Calculated properties

Within r²SCAN, Mg2SiO4 (Fddd, orthorhombic) is found to have a magnetic moment of 0.00 μB/atom. CaThSi3 (Cmcm, orthorhombic) was studied in r2SCAN+rVV10, where its formation energy equals -0.61 eV/atom. Within r²SCAN, Zr5Ga4 (P6_3/mcm, hexagonal) is found to have a formation energy of -0.61 eV/atom. Within r²SCAN, the (0001) surface plane of Pd2TiAl (P6_3/mmc, hexagonal) is found to have a surface energy of 1.65 J/m2. Within r2SCAN+rVV10, the (011) surface plane of La2C2Te (Cmcm, orthorhombic) is found to have a work function of 2.09 eV. Within HSE06, RbSn2F5 (P2_1/m, monoclinic) is found to have a calculated least direct gap of 4.29 eV. The (110) surface of Pa (I4/mmm) was studied in r²SCAN, where its surface energy equals 1.46 J/m2. Within PBE, the HO-Si(O)(O)-NH-Si-H dimer configuration is found to have a strain and crowding energy of 0.17 eV per dimer. delafossite AgCoO2 (R-3m) was studied in r2SCAN+rVV10, where its magnetic moment equals 0.00 μB/atom. BaSi (Cmcm, orthorhombic) (spin-unpolarized) was studied in r2SCAN+rVV10, where its formation energy equals -0.56 eV/atom. As measured, BaSi (Cmcm) has a formation enthalpy of -100.2 kJ/mol, or -0.5193 eV/atom (powder, Knudsen effusion vapour pressures). the Σ7(21-30) grain boundary of zirconium doped with two nickel atoms was studied in VASP (PBEsol), where its boundary energy equals -0.743 J/m², its segregation energy equals -1.71 eV per solute and its boundary expansion equals 0.418 Å. Within PBE, Pb (Fm-3m, cubic) is found to have a calculated band gap of 0.00 eV. Measurements on it find a band gap of 0 eV (a metal, no gap). 780 °C-grown Ge with 10^20.15/cm³ Ga doping was studied in HSE (25% exact exchange in Si, 33% in Ge), where its acceptor level equals 0.00983 eV. Within VASP (PBEsol), a crystal of BP grown at anion share 0.2 and a temperature of 1100 °C, with beryllium doping of 10^19.05 per cm³ (remark: in holes, at the solubility limit) is found to have a log10 of the doping limit per cm³ of 19.73. rock-salt EuS (Fm-3m) was studied in HSE06, where its largest atomic moment equals 6.89 μB, its magnetisation equals 1.53 T and its lead of parallel spins over the best other order equals 5 meV per magnetic atom. Measurements on EuS (Fm-3m) find a saturation magnetisation of 1.488 T (low temperature, T to 0 K). ScBe3AlC3 (P2_1/m, monoclinic) was studied in HSE06, where its calculated band gap equals 0.69 eV. Au2HfAl (Fm-3m, cubic) was studied in r2SCAN+rVV10, where its formation energy equals -0.52 eV/atom. Ce2MoN3 (Immm, orthorhombic) was studied in r2SCAN+rVV10, where its volume equals 14.1 Å³/atom. Ca3AuN (Pm-3m) was studied in PBE, where its density equals 4.86 g/cm³, its energy above competing phases equals 21 meV/atom, its cohesive energy equals 3.56 eV/atom and its states at Fermi level equals 0.51 per eV per atom. Within r²SCAN, Be4P6N12S (P1, triclinic) is found to have a shear modulus of 90 GPa and a Young's modulus of 218 GPa. GaSe (Cd doping 10^17.25/cm³, O doping 10^16/cm³, growth temp. 575°C, anion share 1) was studied in our DFT code (r2SCAN), where its log10 of the holes per cm³ equals 16.93, its acceptor level equals 0.124 eV and its supersaturation equals 0.205 eV. a crystal of CuI grown at anion share 0.6 and a temperature of 350 °C, with selenium doping of 10^18.3 per cm³ was studied in VASP (PBEsol with hybrid band edges), where its log10 of the holes per cm³ equals 18.90 and its log10 of the compensating charge per cm³ equals 18.44. ZnBeTe2 (Pmc2_1, orthorhombic) was studied in HSE06, where its calculated least direct gap equals 2.71 eV and its density equals 5.36 g/cm³. SrY2S4 (Fd-3m, cubic) was studied in r²SCAN, where its formation energy equals -2.38 eV/atom.